Calculated properties

1. CrSiS3 [P-31m]: r2SCAN+rVV10 energy of formation -0.84 eV per atom
2. Cs2 Ni1 Se16 [No. 117], temperature: 300: Boltzmann equation in r2SCAN+rVV10 mean lattice thermal conductivity at 300 K by the Boltzmann equation in r2SCAN 0.29 W/(m K), lattice thermal conductivity in its worst direction at 300 K by the Boltzmann equation in r2SCAN 0.21 W/(m K), ratio of the best direction's lattice thermal conductivity to the worst's at 300 K by the Boltzmann equation in r2SCAN 1.51, mean width of the phonons, as a share of their frequency, in r2SCAN with dispersion forces at 300 K 5.9 %, share of the lattice thermal conductivity that is tunnelling between modes in r2SCAN with dispersion forces at 300 K 55 %
3. Cl3 O3 Sb2 [No. 155]: G0W0 from r2SCAN narrowing of the bands at the Fermi level by G0W0 from r2SCAN -7 %, occupied bandwidth by G0W0 from r2SCAN 0.81 eV, quasiparticle weight Z at the Fermi level by G0W0 from r2SCAN 0.59
4. Ir1 Li1 O6 Tl2 [No. 14], (101̄) surface plane: DFT-r2SCAN surface energy 0.74 J/m²
5. Ga1 Ge1 O6 Sr2 [No. 225], (211) surface plane: r2SCAN+rVV10 work function 6.24 eV
6. Cu3 S5 Sc2 Tl1 [No. 63]: DFT-HSE06 calculated least direct gap 2.07 eV
7. Ga2 Se2 Te1 [No. 59]: HSE06+D3 net moment 0.00 μB per atom
8. Fe6 Ge1 S2 Te6 [No. 21]: DFT-r2SCAN volume 26.1 Å³ per atom
9. Au1 Ba2 P1 [No. 141]: AMSET without the carriers' screening of phonons (r2SCAN's bands fitted to HSE06's, with spin-orbit coupling) share of polar phonons in the pure crystal's scattering of electrons at 600 K 94 %, ratio of the best axis's peak power factor with electrons at 600 K by AMSET to the worst axis's at that doping 4.0, peak power factor with electrons at 600 K by AMSET along the best axis 18.7 μW/(cm K²), conductivity with 10¹⁹ electrons per cm³ at 600 K by AMSET 8 S/cm, mobility with 10¹⁹ electrons per cm³ at 600 K by AMSET 5 cm²/(V s)
10. Hf1 O8 Sn3 [No. 65]: DFT-r2SCAN calculated band gap 2.66 eV
11. ordered Cs₂Hg₁.₅Zn₁.₅SiSe₆ [No. 15]: DFT-r2SCAN energy of formation -0.85 eV per atom
12. Bi1 Ga1 Sn2 [No. 122]: derived from Boltzmann transport at a constant relaxation time (r2SCAN's bands fitted to HSE06's, with spin-orbit coupling), and from Boltzmann transport with scattering in proportion to the density of states (r2SCAN's bands fitted to HSE06's, with spin-orbit coupling) Seebeck coefficient without doping at 300 K on which both models agree -19 μV/K
13. Ag4 Mn3 O6 Pd1 [No. 12]: DFT-r2SCAN energy of formation -1.23 eV per atom
14. Al3 Co1 [No. 194], (101̄1) surface plane, NM calculation: DFT-r2SCAN work function 4.24 eV
15. Cd₃As₂ (cadmium arsenide) [No. 115], NM calculation: DFT-r2SCAN volume 25.8 Å³ per atom [lab value: Cd3As2 (I41/acd): volume 25.36 Å³/atom (100 K, diffraction)]
16. V2Co3Sn2 [R3m]: DFT-r2SCAN bulk modulus 165 GPa